Computed values

ordered PdPtSi0.5Ge0.5 (space group #156), superlattice with a 1 + 1 repeat; DFT (r2SCAN); atomic volume 15.6 Å³/atom
Hf2Ti2In (space group #47), superlattice with a 1 + 1 repeat; DFT (r2SCAN); atomic volume 20.1 Å³/atom
ZrSeTe (space group #164); r²SCAN+D3(BJ); atomic volume 28.3 Å³/atom
TaSeS (space group #160), superlattice with a 2 + 2 repeat; DFT (LDA); atomic volume 19.3 Å³/atom
Cs2MnCdBr6 (space group #187), superlattice with a 2 + 2 repeat; DFT (r2SCAN) (remark: not the ground state); atomic volume 34.3 Å³/atom
MnFe3 (space group P4/mmm); MACE-MPA-0 (machine-learned potential); atomic volume 11.5 Å³/atom
SiTe2 (space group Pa-3); DFT-PBEsol; atomic volume 25.3 Å³/atom
CrW3 (space group #71); SevenNet-0 (machine-learned potential); atomic volume 15.2 Å³/atom
VPt2Ga (space group P63/mmc); DFT (LDA); atomic volume 15.0 Å³/atom
SrCaPd2Ga (space group #3), superlattice with a 2 + 2 repeat; DFT (r2SCAN); atomic volume 23.0 Å³/atom
ReAlSi (space group #129); PET-OMAD-S (machine-learned potential); atomic volume 13.5 Å³/atom
MoWNi6 (space group P4/mmm), 1 + 1 superlattice; MACE-MPA-0 (machine-learned potential); atomic volume 12.1 Å³/atom
Ti3Ni (space group #223); EAM (force field); atomic volume 16.2 Å³/atom
Hf2SiGeO8 (space group P2/c), 2 + 2 superlattice; DFT (r2SCAN); atomic volume 11.1 Å³/atom
lead telluride (PbTe) (space group #194); PET-MAD-S 1.6 (machine-learned potential); atomic volume 35.5 Å³/atom [observed: PbTe (Fm-3m): volume = 29.18 Å³/atom (diffraction)]
LaLuK2F8 (space group #123), superlattice with a 1 + 1 repeat; SevenNet-l3i5 (machine-learned potential); atomic volume 16.3 Å³/atom
AgHgAlGaO4 (space group #156), superlattice with a 1 + 1 repeat; DFT (r2SCAN); atomic volume 12.1 Å³/atom
ordered Ta0.25Nb0.75Ni (space group #107); hybrid DFT (HSE06); atomic volume 14.3 Å³/atom
YNi2SiGe (space group #129), superlattice with a 1 + 1 repeat; DFT-PBEsol; atomic volume 14.9 Å³/atom
Ag2BiSb (space group Pmma), 1 + 1 superlattice; BLYP; atomic volume 26.2 Å³/atom
NbPd3 (space group #59); DFT-PBEsol; atomic volume 15.0 Å³/atom [observed: NbPd3 (I4/mmm): volume = 14.90 Å³/atom (diffraction)]
Ta4V2FeRu (space group #123), superlattice with a 1 + 1 repeat; WC; atomic volume 15.0 Å³/atom
CoSiGe (space group #127), superlattice with a 1 + 1 repeat; SevenNet-l3i5 (machine-learned potential); atomic volume 13.4 Å³/atom
ordered Mg0.25Cd0.25Hg0.5Se (space group #25); DFT-PBEsol; atomic volume 28.1 Å³/atom